{"compound": "RePO5", "space_group": "C2/c", "method": "r2SCAN", "K0 [GPa]": 76}
{"compound": "B20 cobalt monogermanide", "space_group": "P213", "method": "r2SCAN", "K0 [GPa]": 154}
{"compound": "AlTa3P6O24", "space_group": "R3", "method": "r2SCAN", "K0 [GPa]": 92}
{"compound": "WNiMg2O6", "space_group": "P21/c", "method": "r²SCAN+U", "K0 [GPa]": 167}
{"compound": "CuAg2F4", "space_group": "C2/m", "method": "r2SCAN", "K0 [GPa]": 69}
{"compound": "niobium monophosphide (NbP)", "space_group": "I41md", "method": "r2SCAN", "K0 [GPa]": 195, "experiment": "bulk modulus = 207 GPa (synchrotron XRD in a diamond anvil cell)"}
{"compound": "orthorhombic barium diiodide", "method": "r²SCAN+rVV10", "K0 [GPa]": 24}
{"compound": "Co6Fe", "space_group": "C2/m", "method": "r2SCAN", "K0 [GPa]": 204}
{"compound": "MnAg3F8", "space_group": "R-3", "method": "r²SCAN+U", "K0 [GPa]": 66}
{"compound": "barium zinc oxide (BaZnO2)", "space_group": "Cmcm", "method": "r2SCAN", "K0 [GPa]": 101}
{"compound": "NbO2", "space_group": "P21/c", "method": "r2SCAN", "K0 [GPa]": 229, "experiment": "NbO2 (distorted rutile (alpha), I41/a): bulk modulus = 236 GPa (single crystal, ultrasonic measurements)"}
{"compound": "GaNi2Ti2Sb", "space_group": "I-42d", "method": "r2SCAN", "K0 [GPa]": 143}
{"compound": "Ba3Pd8Pt", "space_group": "R-3m", "method": "r2SCAN", "K0 [GPa]": 99}
{"compound": "Lu2O3", "space_group": "Ia-3", "method": "r2SCAN", "K0 [GPa]": 163, "experiment": "bulk modulus = 139 GPa (293 K)"}
{"compound": "Ga2Eu3P4", "space_group": "C2/c", "method": "r2SCAN", "K0 [GPa]": 57}
{"compound": "PrPtSn", "space_group": "Pnma", "method": "r2SCAN", "K0 [GPa]": 106}
{"compound": "Tl5Sm3", "space_group": "Cmcm", "method": "r2SCAN", "K0 [GPa]": 60}
{"compound": "Ga2Pt3Mg2", "space_group": "R-3m", "method": "r2SCAN", "K0 [GPa]": 134}
{"compound": "CaSeF6", "space_group": "R-3", "method": "r2SCAN", "K0 [GPa]": 12}
{"compound": "Ga4AuNi5", "space_group": "P4/mmm", "method": "r2SCAN", "K0 [GPa]": 178}
{"compound": "PtCs2H6", "space_group": "Fm-3m", "method": "r2SCAN", "K0 [GPa]": 14}
{"compound": "InSc2S", "space_group": "R-3m", "method": "r2SCAN", "K0 [GPa]": 81}
{"compound": "LiSiB6", "space_group": "Cmce", "method": "r2SCAN", "K0 [GPa]": 169}
{"compound": "ordered CaSe0.75S0.25", "space_group": "P2/c", "method": "r²SCAN+rVV10", "K0 [GPa]": 56}